First-principles data

[DFT-r2SCAN] Ti₆CO₂ [P3̄1m, No. 162]: formation energy per atom = -1.58 eV per atom
[DFT-r2SCAN] BaSrCaMoO₆ [F4̄3m, No. 216]: formation energy per atom = -2.90 eV per atom
[DFT-r2SCAN] Ti₁₂Ga₃Ge [Pmmm, No. 47]: formation energy per atom = -0.36 eV per atom
[r2SCAN+rVV10] Mg₂HgF₆ [P3̄1m, No. 162]: formation energy per atom = -3.11 eV per atom
[DFT-HSE06] Ba8Ti3Nb4O24 [P-3m1]: formation energy per atom = -3.09 eV per atom
[DFT-r2SCAN] Cu₄MnTe₄ [P3̄m1, No. 164]: formation energy per atom = -0.14 eV per atom
[DFT-r2SCAN] FeZr₂₃N₁₂ [Pmm2, No. 25]: formation energy per atom = -1.30 eV per atom
[DFT-r2SCAN] Sc2GeTe [R-3m]: formation energy per atom = -1.18 eV per atom
[DFT-r2SCAN] Ba₄As₃ [I4̄3d, No. 220]: formation energy per atom = -1.30 eV per atom
[r2SCAN+rVV10] Mg₂GeSe₄ [I4̄2m, No. 121]: formation energy per atom = -0.93 eV per atom
[DFT-r2SCAN] YPd₅Sn [P4/mmm, No. 123]: formation energy per atom = -0.71 eV per atom
[DFT-r2SCAN] Sr₂V₅O₉ [P4/mmm, No. 123]: formation energy per atom = -2.75 eV per atom
[DFT-r2SCAN] Nb₃V₂Ge₃ [P6₃/mcm, No. 193]: formation energy per atom = -0.50 eV per atom
[DFT-r2SCAN] La2TiO5 [Pnma]: formation energy per atom = -3.68 eV per atom
[DFT-r2SCAN] Mg₃NpN₄ [P2/c, No. 13]: formation energy per atom = -1.19 eV per atom
[r2SCAN+rVV10] Na5P3O10 [C2/c]: formation energy per atom = -2.45 eV per atom; vs measured: formation enthalpy = -1054 kcal/mol, or -2.5392 eV/atom (form II, 298 K)
[DFT-r2SCAN] Mn4N3 [P4/mmm]: formation energy per atom = -0.57 eV per atom
[r2SCAN+rVV10] Na₃TlAg₂O₆ [C2/m, No. 12]: formation energy per atom = -0.94 eV per atom
[DFT-r2SCAN] PdIrO₄ [P2/m, No. 10]: formation energy per atom = -0.72 eV per atom
[DFT-r2SCAN] Lu2TiO5 [Cmcm]: formation energy per atom = -3.62 eV per atom
[r2SCAN+U] Magnéli phase V₇O₁₃: formation energy per atom = -2.48 eV per atom; vs measured: formation enthalpy = -4811.5 kJ/mol (298 K)
[DFT-r2SCAN] LiIn2AsTe2 [I-4m2], no spin: formation energy per atom = -0.64 eV per atom
[optB86b-vdW] BePt₁₇O₃₆ [P3̄m1, No. 164]: formation energy per atom = -0.61 eV per atom
[DFT-r2SCAN] Ti4CH3 [R-3m]: formation energy per atom = -0.56 eV per atom
[r2SCAN+D4] 1T-TaS₂: formation energy per atom = -1.19 eV per atom; vs measured: TaS2 (phase not stated): formation enthalpy = -84.6 kcal/mol (298 K)
[r2SCAN+rVV10] BiInS₂ [R3̄m, No. 166]: formation energy per atom = -0.42 eV per atom
[DFT-r2SCAN] Ti₆CN₂ [P4₂/mnm, No. 136]: formation energy per atom = -1.23 eV per atom
[r2SCAN+U+rVV10] LiMnI3 [C2/m]: formation energy per atom = -1.00 eV per atom
[r2SCAN+rVV10] ordered Mg₀.₆Cd₀.₄Se [I4̄m2, No. 119]: formation energy per atom = -1.16 eV per atom
[DFT-r2SCAN] Fe₄Pd₅ [I4/mmm, No. 139]: formation energy per atom = -0.09 eV per atom
[HSE06+D3] HfSe2Br2 [C2/m]: formation energy per atom = -1.22 eV per atom
[r2SCAN+rVV10] ThTi₂O₆ [C2/m, No. 12]: formation energy per atom = -3.66 eV per atom; vs measured: formation enthalpy = -3097 kJ/mol (298 K, oxide melt drop solution calorimetry)